Calculated properties

HSE06 hybrid DFT predicts that BiAg2Cs4Sb [Amm2] has a calculated minimum direct energy gap of 1.68 eV, a calculated band-gap energy (incl. SOC) of 1.46 eV and a calculated direct gap E_g,dir with spin-orbit coupling included of 1.58 eV.
r2SCAN meta-GGA gives Fe22MgB6 [Fm-3m] a net spin moment of 1.9 Bohr magnetons per atom.
r2SCAN meta-GGA predicts that Sc3HfP4 [Cmmm] has a calculated band-gap energy (incl. SOC) of 0.00 eV.
r2SCAN meta-GGA gives Li2AuGe [F-43m] a bulk modulus K of 72 GPa.
r²SCAN shifted to the HSE06 gap predicts that CsK2ReO4 [I-4] has a refractive index perpendicular to the c axis at 589 nm of 1.93 and a refractive index n in the crystallographic c direction at λ = 589 nm of 1.84.
r2SCAN meta-GGA gives WCrB [Pnma] a colour parameter L* of 77, a CIELAB a* of 1, a b* of 1 and a chroma in the CIE L*a*b* colour space of 1.
r2SCAN meta-GGA predicts that Ga3V2Hf3 [P63/mcm] has a g(E_F) of 0.35 per eV per atom.
Experiment gives RhSeCl (P63mc) a band gap of 1.4 eV (powder, 295 K, transmission EELS onset). r2SCAN meta-GGA gives RhSeCl [P3m1] a r²SCAN bandgap excluding SOC of 1.45 eV.
r2SCAN meta-GGA gives Sc3Se4 [C2/m] a Sc 3d electron count per atom (filled states) of 1.8, a Se 4p electron count per atom (filled states) of 4.7 and a Se 4p-band center vs. E_F (occupied states) of -4.12 eV.
r2SCAN meta-GGA gives V3Zn3C [Fd-3m] a cell volume per atom of 12 Å3/atom.
r2SCAN meta-GGA gives CaLaNi2Pt6B2 [Cmmm] an enthalpy of formation of -0.7 eV atom⁻¹.
r²SCAN+U shifted to the HSE06 gap predicts that Cs2TlV3F12 [P-1] has a refractive index n for 589 nm light polarised at 9° to the c axis of 1.58, a refractive index for 589 nm light polarised at an angle of 22° to the a-axis of 1.59 and a refractive index n for 589 nm light polarised nearly perpendicular to (010) of 1.62.
r²SCAN+rVV10 shifted to the HSE06 gap gives BiTm2Cs3Te6 [C2/m] a refractive index at 589 nm normal to the ab plane of 2.81, a n_b(589 nm) of 3.09 and a refractive index for 589 nm light polarised parallel to the a-axis of 3.10.
r2SCAN meta-GGA gives the Mössbauer hyperfine parameters of 189Os in OsCuF6 [P-31c] an Os IS (vs. 189Ir source) of 0.85 mm/s.
r2SCAN meta-GGA gives Sn3Mg2Y [Cmmm] a single-crystal elastic constant C44 of 12.8 GPa, a single-crystal elastic constant C55 of 24.1 GPa and a single-crystal elastic constant C66 of 27.5 GPa.
r2SCAN meta-GGA gives OsGdRa2O6 [Fm-3m] a DOS effective mass m_d* of the conduction band of 1.2 m_e, a conduction-band effective DOS at 300 K of 3.1e+19 cm^-3, an E(next same-spin CB) − E(lowest CB) of 0.63 eV, a m_h of 2.2 m_e, a DOS effective mass m*_DOS (holes) of 3.3 m_e and a 300 K effective density of valence-band states N_V of 1.5e+20 cm^-3.
r²SCAN+rVV10 gives C28H28CuN2O8 [P-1] a 300 K effective density of valence-band states N_V of 3.6e+20 cm^-3, an energy separation to the next valence band of the same spin of 0.43 eV and an energy spacing ΔE between the α- and β-spin valence-band tops of 0.00 eV.
HSE06 hybrid DFT gives Zn2Rh3Co [P4/mmm] a calculated band gap of 0.0 eV.
r2SCAN meta-GGA predicts that In4Au4Ca3 [Immm] has a volume-normalized absorption cross section of a small nanosphere in water (400–700 nm) of 20 μm²/μm³ and a volume-normalized absorption cross section of a small nanosphere in water (700–1350 nm) of 5.6 μm²/μm³.
r2SCAN meta-GGA predicts that PdRh2Y4 [I-42d] has an absorptive part of the interband relative permittivity at 0.5 eV of 63, an absorptive part of the interband relative permittivity at 0.75 eV of 46, an absorptive part of the interband relative permittivity at 1 eV of 29, an absorptive part of the interband relative permittivity at 1.25 eV of 30, an absorptive part of the interband relative permittivity at 1.5 eV of 26 and an absorptive part of the interband relative permittivity at 2 eV of 25.
r2SCAN meta-GGA predicts that cubic NbSrO3 has a ⟨q_Bader⟩(Sr) of 1.63 e, a ⟨q_Bader⟩(Nb) of 2.48 e and a ⟨q_Bader⟩(O) of -1.37 e.
r2SCAN meta-GGA predicts that Pd3Pt2Sb [Cmmm] has a volume-normalized absorption cross section of a small nanosphere in water (400–700 nm) of 15 μm²/μm³ and a volume-normalized absorption cross section of a small nanosphere in water (700–1350 nm) of 3.8 μm²/μm³.
r²SCAN+rVV10 predicts that YAuGeTe3 [P21/m] (remark: elastically unstable) has a single-crystal elastic constant C11 of 43.5 GPa, a single-crystal elastic constant C12 of 10.8 GPa, a single-crystal elastic constant C13 of 16.8 GPa, a single-crystal elastic constant C22 of 72.0 GPa, a single-crystal elastic constant C23 of 17.4 GPa and a single-crystal elastic constant C33 of 54.6 GPa.
r2SCAN meta-GGA gives ordered Rb0.5K0.5AlSi [P4mm] a cell volume per atom of 26 Å3/atom.
r2SCAN meta-GGA predicts that MgMnSb [Pnma] has a nearest-neighbour Mn–Sb distance of 2.74 Å and a nearest-neighbour Mg–Sb distance of 2.90 Å.
r2SCAN meta-GGA gives Zn7Ir5Ca [Imm2] a G of 60.3 GPa, an elastic modulus of 160 GPa, a ν of 0.32, a density of 11.9 g/cm^3, a hydrostatic bulk modulus of 149 GPa and an A^U of 0.74.
r²SCAN+U gives perovskite PuSrO3 a ⟨q_Bader⟩(Sr) of 1.61 e, a ⟨q_Bader⟩(Pu) of 2.40 e and a ⟨q_Bader⟩(O) of -1.34 e.
Experiment gives ZnAg (phase not stated) a formation enthalpy of -14.2 kJ/mol (298 K). r2SCAN meta-GGA predicts that ZnAg [I41/amd] has an enthalpy of formation of 0.0 eV atom⁻¹.
r²SCAN+rVV10 predicts that IrCaLi2Cl8 [P-1] has a valence-band hole effective mass at an angle of 3° to the reciprocal axis a* of 7.7 m_e, an effective mass of holes at 5° to the ab-plane normal of 14 m_e and a hole effective mass at 5° from the b axis of 43 m_e.
r2SCAN meta-GGA predicts that Sr3LaPt8 [R3m] has a ħω_p (intraband, unscreened) of 4.13 eV, an energy of the lowest plasmon mode of 11.98 eV, a plasmonic quality factor −ε_1/ε_2 at 633 nm of 0.29, a percentage of solar radiation absorbed by an opaque slab of 41 %, a visible light transmission (VLT) through a 10 nm film of 26 % and a spectral width of the hyperbolic regime of 0.00 eV.
r2SCAN meta-GGA gives Mo3Ti3Ge2Si [P-62m] (remark: metallic, and in good metals electrons carry most of the heat) a carrier thermal conductivity at 300 K according to the Wiedemann–Franz law of 6.5 W m-1 K-1, a bulk/shear modulus ratio of 2.28, a longitudinal speed of sound of 6.36 km/s, a S-wave velocity V_S of 3.35 km/s, an average elastic wave velocity v_m of 3.74 km/s, a T_D of 448 K and a minimum lattice contribution to the thermal conductivity of 1.2 W m-1 K-1.
HSE06 hybrid DFT gives HfPaSe4 [C2/m] a calculated band gap of 1.5 eV.